Compound	Space group	System	Functional	Mean atomic volume [Å3/atom]	experimental value
GaIn5N6	P31m	-	PET-OMat-S (machine-learned potential)	15.3	-
CoSc5Sb3	P63/mcm	-	GGA-PBE	21.2	-
ordered In0.75Al0.25As	P3m1	-	GGA-PBEsol	26.8	-
silicon carbide	P3m1	under 3 GPa	EDIP (force field)	10.2	SiC (R3m) at ambient pressure: volume = 10.33 Å³/atom (diffraction)